Experiment gives LiCl (Fm-3m) a static permittivity of 11.05 (298 K, at 2 MHz). At the PBEsol level, B1 lithium chloride shows an ε(0) of 11. Measurements on undoped ZnSnO3 (R3c) find a band gap of 3.4 eV. At the r2SCAN level, Ga incorporated on the Sn sublattice in LiNbO3-type zinc tin trioxide (R3c) (1 out of 8) shows a theoretical largest eigenvalue gap in the neighborhood of the Fermi level of 2.077 eV and a theoretical E$_{LUMO}$ − E$_{HOMO}$ of 0.000 eV. At the PBEsol level, a Li$_{2}$AgPb(110) slab (F-43m) (9.4 Å slab) shows a work function Φ of 4.0 eV. According to PET-OMat-S (machine-learned potential), an ordered PbS$_{0.8}$Te$_{0.2}$(100) slab (C2/m) (12.4 Å slab) has an E$_{surf}$ of 0.3 J/m2. According to r2SCAN, In substituting for Sn (site 2 of 2) in Sn3GeO8 (Cmmm) (1 in 6) (remark: doubtful: it includes the strain energy of another functional's geometry) has a substitution energy E$_{sub}$ of 2.4 eV. According to PET-OMAD-S (machine-learned potential), SnSi$_{2}$Ge$_{3}$ (I-4m2) has a modulus of rigidity (Hill average) of 31.40 GPa, a Young's modulus (Voigt–Reuss–Hill average) of 80.98 GPa, a second-order elastic constant C$_{11}$ of 114.3 GPa, a second-order elastic constant C$_{12}$ of 30.54 GPa, a second-order elastic constant C$_{13}$ of 48.03 GPa and a second-order elastic constant C$_{33}$ of 94.99 GPa. According to PBE, Si$_{2}$CGe (P3m1) has a N(E) within ~0.4 eV of E$_{F}$ of 0.143 states/eV per atom. According to PBEsol, FeVSi$_{2}$ (P2$_{1}$) has an enthalpy of formation of -0.5 eV/atom. At the revPBE level, Mo incorporated on the Ru sublattice in Ru$_{2}$RhCoAl$_{4}$ (P4/mmm) (Mo doping level: 25%) shows a N(E) within ~0.4 eV of E$_{F}$ of 0.550 states/eV per atom, a spin polarisation near the Fermi level of -8.92 %, a M$_{tot}$ per cell of 2.203 μ_B and a maximum local spin moment of 0.986 μ_B. At the PBEsol level, N incorporated on the C sublattice in Si$_{3}$C (P3m1) (1 out of 9) shows a substitution energy E$_{sub}$ of -0.3 eV. Experimentally, bulk C (diamond, Fd-3m) has a band gap of 5.48 eV (CVD). At the PBE level, the (111) surface of carbon (C) (Fd-3m) (hydrogen-terminated film, 16.5 Å thick) shows a theoretical band-gap energy of 2.6 eV. Measurements on InSe (layered, R3m) find an electron affinity of 4.45 eV (few layers). According to optB88-vdW, a free-standing 2D crystal of ε-indium(II) selenide (2-layer slab) has an E$_{vac}$ − E$_{CBM}$ of 5.1 eV.